First-principles data

* Ru4GeSi3 in R3: GGA-PBE volume 14 Å^3/atom
* hexagonal TiNbAlC (titanium niobium aluminum carbide) in P-6m2: r²SCAN average DOS within approximately ±0.2 eV of the Fermi level 0.328 states/eV per atom
* tetragonal copper monoxide in P4₂/mmc, (001)-plane biaxial strain: +1.5%, cell clamped out of plane: PET-OMAD-S (machine-learned potential) elastic strain energy 3.963 meV/atom, mean in-plane normal stress in the tension-positive convention 3.826 GPa
* orthorhombic CaZn₂Cu₃ intermetallic in Cmmm, +1.5% uniaxial deformation along [100]: r²SCAN distance from Ca to its farthest first-shell neighbor 3.339 Å, avg. transverse strain εT -0.410 %
* hexagonal silicon(IV) oxide in P6₄22, (0001) plane strained biaxially by -0.8%: r2SCAN+rVV10 (remark: doubtful) hole effective mass (harmonic mean over directions) 2.357 m₀
* hexagonal Li₂Pt intermetallic in P6₃/mmc: GGA-PBEsol volume 13 Å^3/atom; vs lab value: Li2Pt (P6/mmm): volume 13.46 Å³/atom (diffraction)
* monoclinic Ca₂ZnGe₃H₂ in Pm, (100) plane strained biaxially by -0.8%: GGA-PBEsol volume 17 Å^3/atom
* rhombohedral Mg₂SSe in R-3m, (11-20) plane strained biaxially by +1.2%: mBJ (remark: doubtful) electron effective mass 0.36 m₀
* tetragonal Mg₂HfZrO₆ (magnesium hafnium zirconium oxide) in P4/mmm: r²SCAN minimum optical phonon frequency ω_min at the Γ point (imaginary modes negative) -263.7 cm-1
* tetragonal Mo₆RhPt intermetallic in P4/mmm: PET-MAD-S 1.6 (machine-learned potential) (remark: without LO-TO splitting) highest optical phonon frequency at Γ 214 cm-1
* BiFeO3 in P4mm, +1.6% biaxial strain in the (001) plane, other dimensions held: mBJ largest local magnetic moment (spin contribution) 3.995 μ_B; vs lab value: BiFeO3 (R3c): ordered moment 3.9 μB (for Fe, give or take 0.2, including the spin that spreads onto neighbouring oxygen, at 5 K, by inelastic neutron scattering, on a single crystal)
* cubic caesium chloride in Pm-3m: DFT-LDA (remark: without LO-TO splitting) highest optical phonon frequency at Γ 112 cm-1; vs lab value: CsCl (Pm-3m): highest zone-centre phonon 101 cm⁻¹ (film, far-infrared transmission)
* monoclinic Pb₇Se₆Te in C2/m: r²SCAN (remark: doubtful) electron effective mass 0.15 m₀
* rhombohedral In₂Al₂PAs₃ in R3m, (11-20) plane strained biaxially by -2.4%: GGA-PBEsol calculated band gap Eg 0.0 eV
* cubic Sr₂TiPbO₆ (strontium titanium lead oxide) in Fm-3m: MACE-MPA-0 (machine-learned potential) ΔEf -2.5 eV per atom
* orthorhombic Nb₂AsP in Imm2, (001) plane strained biaxially by +1%: GGA-PBE (remark: doubtful) average DOS within approximately ±0.2 eV of the Fermi level 0.180 states/eV per atom
* Nb2Ni3Ag in R-3m: PET-OMat-S (machine-learned potential) arithmetic mean of the Voigt and Reuss shear moduli 68.17 GPa, Hill-averaged Young's modulus 181.4 GPa, elastic stiffness coefficient c11 279.9 GPa, elastic stiffness coefficient c12 130.8 GPa, elastic stiffness coefficient c13 129.2 GPa, elastic stiffness coefficient c33 266.2 GPa
* BaPbSn2Se6 in P4/mmm: GGA-PBEsol volume 29 Å^3/atom
* tetragonal CdSnO₂ (cadmium tin oxide) in P4/nmm: GLLB-SC electron effective mass 0.56 m₀
* orthorhombic WMoN₂ (tungsten molybdenum nitride) in Pmm2, +0.75% uniaxial deformation along [100]: vdW-DF-cx volume 10 Å^3/atom
* monoclinic Ti₃Mo₅CN₇ in Cm, (010) plane strained biaxially by +2.4%: PET-OMAD-S (machine-learned potential) elastic strain energy 22.86 meV/atom, mean in-plane normal stress in the tension-positive convention 15.15 GPa
* SnGe in P63mc, at 6 GPa: DFT-LDA ΔH relative to Pmma -19.00 meV/atom
* monoclinic ScLuAl₂O₆ (scandium lutetium aluminum oxide) in P2₁/c: SevenNet-0 (machine-learned potential) volume 11 Å^3/atom
* orthorhombic Cs₂Au₂I₃Cl₃ in Fmm2, +2.4% uniaxial deformation along [001]: HSE06@PBE calculated Eg^dir 0.991 eV
* In2Al3BN6 in Cm: GGA-PBEsol volume 11 Å^3/atom
* β-gallium sesquioxide in C2/m, +1.12% [001]/[010] shear strain: GGA-PBEsol elastic strain energy 0.188 meV/atom, shear stress 0.510 GPa
* MgGd2Ge2 in P4/mbm, +0.75% uniaxial strain along [001]: GGA-PBE lattice constant a 7.331 Å, c 4.320 Å, ρ 6.923 g/cm³, ⟨dNN⟩ 2.798 Å, shortest Ge nearest-neighbour distance 2.550 Å, distance from Ge to its farthest first-shell neighbor 2.550 Å; vs lab value: unstrained MgGd2Ge2 (P4/mbm): a = 7.291, c = 4.283 Å (diffraction)
* tetragonal Cu₈O₃S in P-42m: r2SCAN+D3(BJ) (remark: doubtful: it includes the strain energy of another functional's geometry) ΔEf -0.3 eV per atom
* rock-salt titanium(III) nitride: GGA-PBEsol polycrystalline transverse sound velocity 6.034 km s⁻¹, θD from elastic constants 946.4 K; vs lab value: transverse speed of sound 5.72 km/s (Brillouin scattering), Debye temperature 636 K (B1, calorimetric, computed per mole of metal atoms, not per mole of all atoms, low-temperature specific heat)
* Hg2STe in P-4m2: Stillinger-Weber (force field) (remark: without LO-TO splitting) highest optical phonon frequency at Γ 332 cm-1
* HfN in P-6m2: GGA-PBEsol average DOS within approximately ±0.2 eV of the Fermi level 0.756 states/eV per atom, mean Fermi velocity ⟨vF⟩ 3.464 10⁵ m/s, arithmetic mean of the Voigt and Reuss shear moduli 147.0 GPa, Hill-averaged Young's modulus 369.9 GPa, E − E_rocksalt 395.9 meV/atom, Poisson's ratio (Voigt–Reuss–Hill average) 0.258; vs lab value: HfN (Fm-3m): shear modulus 141 GPa (isotropic average); HfN (cubic, Fm-3m): Poisson's ratio 0.25; HfN (rock salt, Fm-3m): Young's modulus 498 GPa (orientation average from single-crystal elastic constants)
* orthorhombic Cd₄PTe₂Br in Pmm2: PBE0@PBE calculated band gap Eg 1.5 eV